MoO5S (No. 11) by r2SCAN+U → calculated density 3.91 g/cc, E_hull (compound itself excluded from the hull) -77 meV per atom
α-Li3N by r2SCAN meta-GGA → atomic volume 11.0 Å^3/atom; vs observed: volume = 11.36 Å³/atom (diffraction)
CdBe4Te5 (R3m), temperature: 300 by Boltzmann equation in PET-MAD, on a structure that the potential relaxed and DFT didn't → MLIP-BTE fraction of phonon thermal conductivity arising from intermode tunneling at 300 K 0.78 %, four-phonon scattering rate normalized to the total rate for heat-carrying phonons at 300 K (BTE with MLP force constants) 9.6 %, phonon MFP at 50% of cumulative κL at 300 K from the Boltzmann transport equation with an MLIP 65.5 nm, aa component of the lattice thermal conductivity tensor at 300 K (phonon Boltzmann equation, ML interatomic potential) 16.42 W/m·K, lattice thermal conductivity κb at 300 K from BTE calculations with an ML potential 16.42 W/m·K, MLIP-based BTE lattice thermal conductivity along c at 300 K 5.78 W/m·K
Sn2SbAs2 (No. 166) by r2SCAN meta-GGA → current spin polarisation (positive for majority spin) 0.00 %, minimum plasma frequency over all directions 7.53 eV, ħω_p (largest principal component) 8.38 eV, resistivity scaling figure of merit ρ0 × λ 10.1 10⁻¹⁶ Ω m², resistivity × electron MFP, best axis 9.3 10⁻¹⁶ Ω m², worst-axis ρλ product 10.5 10⁻¹⁶ Ω m²
InSbTe (Pnma) by rev-vdW-DF2 → atomic volume 33.5 Å^3/atom
AuAsI (P-1) by r2SCAN meta-GGA (remark: the doped crystal may be unstable) → EPC constant λ at a p-type doping level of 0.1 holes/atom (r2SCAN) 0.57, logarithmic average phonon frequency ω_log at 0.1 holes per atom in r2SCAN 3.5 meV, anisotropic Tc at a doping of 0.1 holes per atom (r2SCAN) 0.7 K, r2SCAN Tc for p-type doping of 0.1 holes per atom 0.6 K
CdBi6Te4(0001) (No. 166) by r2SCAN+rVV10 → specific surface energy 0.22 J/m2
MnBiCa2Se4 (No. 123) by r2SCAN+rVV10 (remark: the magnetic order is undecided) → max. atomic moment 4.65 μB, magnetisation μ0M 0.00 T, magnitude of the spin polarisation of the Fermi-level density of states 0.00 %, E(lowest non-FM order) − E(FM) -3 meV per magnetic atom
AlMgB4 (No. 191), start: PBEsol by G₀W₀@PBEsol → excited-electron lifetime at 2 eV from one-shot GW on top of PBEsol 13.2 fs, electron inelastic mean free path at 2 eV (G0W0 on top of PBEsol) 14.8 nm, G0W0/PBEsol hot-hole lifetime at 2 eV 9.8 fs, hole λ_inel (2 eV, G₀W₀ on PBEsol) 9.3 nm, electron inelastic mean free path at 5 eV (G0W0 on top of PBEsol) 3.3 nm
Al2BiSe4 (No. 126) by AMSET (on r2SCAN's bands) → electron mobility in the photodiode 4.3 cm² V⁻¹ s⁻¹, μp in the photodiode 2.8 cm² V⁻¹ s⁻¹
SnKSb (No. 186) by DD-RSH-CAM with spin-orbit coupling → calculated energy by which the lowest direct gap exceeds the band gap with the DD-RSH-CAM functional 0.09 eV
TcMoSc5C7(011) (No. 38) by DFT (PBEsol) → specific surface energy 1.91 J/m2
BeSiP2 (No. 29) by r2SCAN meta-GGA → magnetic moment 0.00 μB/atom
HfRa2O4 (No. 62) by G₀W₀@r2SCAN (with r2SCAN's spin-orbit coupling added) → calculated G0W0+SOC direct band gap 5.26 eV, calculated difference between the direct and fundamental band gaps (G0W0+SOC) 0.00 eV
Ca6AgIn2 (P42/mnm), (301) surface by r2SCAN meta-GGA → work function 3.15 eV
Bi2Ag4O5 (No. 52) by r2SCAN+rVV10 → formation energy from the elements -0.70 eV per atom
AcP (No. 225), temperature: 300 by Boltzmann equation in r2SCAN → average κL at 300 K (BTE, r2SCAN) 11.31 W/m·K, lattice thermal conductivity along the least conductive direction at 300 K (BTE, r2SCAN) 11.31 W/m·K, ratio of κL in the most conductive direction to that in the least conductive at 300 K (Boltzmann transport, r²SCAN) 1.00, average phonon linewidth-to-frequency ratio at 300 K from the Boltzmann transport equation with r2SCAN 2.20 %, wave-like tunneling fraction of the lattice thermal conductivity at 300 K from the Boltzmann transport equation with r2SCAN 0.00 %
NH4In4IBr4 (No. 81) by a fit to the RPA's screening (on r2SCAN's bands) → reciprocal screening length 1.15 Å⁻¹
Pb2TeF2 (No. 139) by r2SCANh → calculated band gap 1.02 eV
SrCu9Au4 (I4/mcm) by r2SCAN meta-GGA → atomic volume 15.7 Å^3/atom
BiAsO3 (No. 14) by DD-RSH-CAM with spin-orbit coupling → calculated energy by which the lowest direct gap exceeds the band gap with the DD-RSH-CAM functional 0.02 eV
VCr2C2 (Cmcm) by HSE06 hybrid DFT → calculated band gap 0.00 eV
ScAgP2S6(0001) (No. 163) by r2SCAN+rVV10 → specific surface energy 0.13 J/m2
ordered BeTe0.5Se0.5(320) (No. 33) by r2SCAN meta-GGA → specific surface energy 0.42 J/m2